- ordered Sn0.25Si0.75O2 (space group No. 12): rigid-ion Morse (force field) V/N 9 Å3/atom
- AsBiSb6Se12 (space group No. 6), -1% biaxial strain in the (001) plane: PBE+D3(BJ) V/N 26 Å3/atom
- Bi2O6Sr (space group No. 162), -1.5% uniaxial strain along [0001]: BLYP V/N 18 Å3/atom; vs measured: unstrained Bi2O6Sr (P-31m): volume 15.77 Å³/atom (diffraction)
- ReSTe (space group No. 187): PBE+D3(BJ) V/N 20 Å3/atom; vs measured: ReSTe (F-43m): volume 21.19 Å³/atom (diffraction)
- AgAlTe2 (space group No. 122): PET-OMAD-S (machine-learned potential) V/N 30 Å3/atom; vs measured: volume 29.31 Å³/atom (diffraction)
- ordered Hf0.25Zr0.5Ti0.25O2 (space group No. 21), C222 order with 100% unlike pairs: SevenNet-0+D3(BJ) (machine-learned potential) V/N 14 Å3/atom
- Al2GaLuO6 (space group No. 146): SevenNet-l3i5 (machine-learned potential) V/N 10 Å3/atom
- FeSi-type RuSi (space group No. 198), +1.5% uniaxial strain along [111]: PET-OMat-S (machine-learned potential) V/N 13 Å3/atom
- ordered MoS1.5Te0.5 (space group No. 156): PBE+D3(BJ) V/N 19 Å3/atom
- B2CoNi3 (space group No. 42), -1.5% uniaxial strain along [001]: DFT-PBE V/N 9 Å3/atom
- ordered NbAs0.5P0.5 (space group No. 8): DFT (LDA) V/N 16 Å3/atom
- zinc-blende CHf, at 12 GPa: DFT (LDA) V/N 14 Å3/atom
- Co3NiSi8 (space group No. 166), -2% biaxial strain in the (10-10) plane: PET-OMat-S (machine-learned potential) V/N 13 Å3/atom
- GePd3Si3Zr (space group No. 6): DFT-PBE V/N 16 Å3/atom
- ordered NbWS0.5Se3.5 (space group No. 156): PBE+D3(BJ) V/N 20 Å3/atom
- AsFeGaMn (space group No. 4), +2.25% biaxial strain in the (010) plane: PET-OMat-S (machine-learned potential) V/N 14 Å3/atom
- C3NV2Zr2 (space group No. 166): DFT-PBEsol V/N 11 Å3/atom
- CoAgAl2 (space group P3m1): MACE-MPA-0 (machine-learned potential) V/N 15 Å3/atom
- Li2TaNbO6 (space group R3), at 4.5 GPa: MACE-MPA-0+D3(BJ) (machine-learned potential) V/N 10 Å3/atom
- Ba2Bi (space group I4/mmm), -1% biaxial strain in the (001) plane: PET-OMAD-S (machine-learned potential) V/N 43 Å3/atom
- ordered Hf0.5Ti1.5NbN3 (space group No. 156), at 6 GPa: DFT-r2SCAN V/N 10 Å3/atom
- LuO7Si2Y (space group No. 15): DFT-r2SCAN V/N 13 Å3/atom
- CuK2Sb (space group No. 63), -1% biaxial strain in the (001) plane: DFT-PBE V/N 33 Å3/atom
- O2Sn (space group No. 194): DFT-PBE V/N 31 Å3/atom; vs measured: O2Sn (P42/mnm): volume 11.91 Å³/atom (diffraction)
- C15 Al2Ca, at 2 GPa: CHGNet 0.3.0 (machine-learned potential) V/N 21 Å3/atom; vs measured: Al2Ca (Fd-3m) at ambient pressure: volume 21.49 Å³/atom (diffraction)
- 1T-RhTe2: DFT-PBE V/N 26 Å3/atom; vs measured: RhTe2 (Pa-3): volume 22.27 Å³/atom (diffraction)
- Bi2Te3 (space group R-3m): GFN1-xTB (tight binding) V/N 30 Å3/atom; vs measured: volume 33.87 Å³/atom (diffraction)
- ordered Sn0.25Ge0.25Si0.5O2 (space group No. 47), +2.4% uniaxial strain along [010]: MACE-MPA-0+D3(BJ) (machine-learned potential) V/N 10 Å3/atom
- Ag2CuSn (space group No. 11), +4.5% biaxial strain in the (100) plane: PET-OMAD-S (machine-learned potential) V/N 17 Å3/atom
- Pt2Si3 (space group No. 194), -2.25% biaxial strain in the (0001) plane: revPBE V/N 16 Å3/atom
- BaTiO3 (space group Amm2): SevenNet-0+D3(BJ) (machine-learned potential) V/N 13 Å3/atom; vs measured: volume 12.87 Å³/atom (diffraction)
- GeN4SiSn (space group No. 6), -0.5% biaxial strain in the (100) plane: DFT-PBE V/N 13 Å3/atom